{"compound": "WNb2TaSe8", "space_group": "Pmm2, #25", "method": "rev-vdW-DF2", "atomic volume [Å³/atom]": 21.8}
{"compound": "CrTa8", "space_group": "I4/mmm, #139", "method": "DFT-HSE06", "atomic volume [Å³/atom]": 17.4}
{"compound": "TaLiO2", "space_group": "R3m, #160", "method": "SevenNet-l3i5 (machine-learned potential)", "atomic volume [Å³/atom]": 10.1}
{"compound": "C7H3F2As", "space_group": "P21/m", "system": "at 4 GPa", "method": "HSE06+D3", "atomic volume [Å³/atom]": 10.9}
{"compound": "η-AuSn4", "space_group": "Ccce", "measured": "AuSn4 (Aea2): volume = 24.84 Å³/atom (diffraction)", "method": "DFT-PBEsol", "atomic volume [Å³/atom]": 24.9}
{"compound": "SnPb4S2Se3", "space_group": "R-3m, #166", "system": "+1% biaxial strain in the (0001) plane", "method": "DFT-PBEsol", "atomic volume [Å³/atom]": 27.1}
{"compound": "Zr2Pt3", "space_group": "Cmcm", "method": "PET-MAD-S 1.6 (machine-learned potential)", "atomic volume [Å³/atom]": 18.1}
{"compound": "Al2InTlPo4", "space_group": "P4/nbm, #125", "method": "PET-MAD-S 1.6 (machine-learned potential)", "atomic volume [Å³/atom]": 34.5}
{"compound": "TiP2O6F2", "space_group": "P-3, #147", "method": "SevenNet-l3i5+D3(BJ) (machine-learned potential)", "atomic volume [Å³/atom]": 13.3}
{"compound": "CuFe3O", "space_group": "Pm-3m, #221", "method": "DFT-PBEsol", "atomic volume [Å³/atom]": 10.6}
{"compound": "TaCu3Al", "space_group": "Cmcm", "method": "DFT-r2SCAN", "atomic volume [Å³/atom]": 13.4}
{"compound": "Zn3CoMg2", "space_group": "R-3m, #166", "method": "DFT-PBEsol", "atomic volume [Å³/atom]": 14.7}
{"compound": "Ni5Co", "space_group": "C2/m, #12", "system": "-2% biaxial strain in the (001) plane", "method": "DFT-PBEsol", "atomic volume [Å³/atom]": 10.1}
{"compound": "C7H6N2", "space_group": "P21, #4", "measured": "volume = 9.55 Å³/atom (110 K, diffraction)", "method": "HSE06+D3", "atomic volume [Å³/atom]": 9.6}
{"compound": "AlInPAs", "space_group": "I41md, #109", "method": "DFT-r2SCAN", "atomic volume [Å³/atom]": 19.9}
{"compound": "Ti3Se2Te4", "space_group": "P-3m1, #164", "method": "r²SCAN+D3(BJ)", "atomic volume [Å³/atom]": 25.1}
{"compound": "Ca2AuO2Cl", "space_group": "R-3m", "system": "-1% biaxial strain in the (0001) plane", "method": "DFT (LDA)", "atomic volume [Å³/atom]": 17.4}
{"compound": "BiInSe2", "space_group": "C2/c, #15", "method": "DFT-r2SCAN", "atomic volume [Å³/atom]": 28.5}
{"compound": "PtSrO3", "space_group": "Imma, #74", "method": "DFT-PBEsol", "atomic volume [Å³/atom]": 12.4}
{"compound": "BiSn2AsSe5", "space_group": "Cmc21, #36", "method": "PET-OMAD-S (machine-learned potential)", "atomic volume [Å³/atom]": 27.0}
{"compound": "Cd2ZnTi5", "space_group": "I4/mmm, #139", "method": "DFT-r2SCAN", "atomic volume [Å³/atom]": 17.3}
{"compound": "Cu4PbCaO6", "space_group": "P21/m, #11", "method": "DFT-PBEsol", "atomic volume [Å³/atom]": 13.0}
{"compound": "Sn4Cu2NbZr", "space_group": "Cm, #8", "system": "at 4 GPa", "method": "DFT-r2SCAN", "atomic volume [Å³/atom]": 18.7}
{"compound": "Nb3VCrN5", "space_group": "R3m", "method": "PET-OMat-S (machine-learned potential)", "atomic volume [Å³/atom]": 10.1}
{"compound": "CuCo3TiTa", "space_group": "R3m, #160", "method": "EAM (force field)", "atomic volume [Å³/atom]": 13.1}
{"compound": "P2O3", "space_group": "R3m, #160", "measured": "P2O3 (P21/m): volume = 16.60 Å³/atom (diffraction)", "method": "rVV10", "atomic volume [Å³/atom]": 16.9}
{"compound": "Fe7Co", "space_group": "Fm-3m, #225", "method": "DFT-PBEsol", "remark": "doubtful", "atomic volume [Å³/atom]": 10.0}
{"compound": "NiCuO2", "space_group": "I4122, #98", "system": "+2% biaxial strain in the (100) plane", "method": "DFT-HSE06", "atomic volume [Å³/atom]": 10.3}
{"compound": "Mg2BaSi2O7", "space_group": "C2/c, #15", "system": "+3% biaxial strain in the (001) plane", "measured": "unstrained Mg2BaSi2O7 (C2/c): volume = 13.19 Å³/atom (diffraction)", "method": "PET-MAD-S 1.6 (machine-learned potential)", "atomic volume [Å³/atom]": 13.7}
{"compound": "PtNbS2Se2", "space_group": "Pm, #6", "method": "rev-vdW-DF2", "atomic volume [Å³/atom]": 20.4}
{"compound": "GaIn3P3Sb", "space_group": "Amm2, #38", "method": "SOGGA11", "atomic volume [Å³/atom]": 26.9}
{"compound": "BiLi", "space_group": "P63/mmc, #194", "method": "PET-MAD-S 1.6 (machine-learned potential)", "atomic volume [Å³/atom]": 23.1}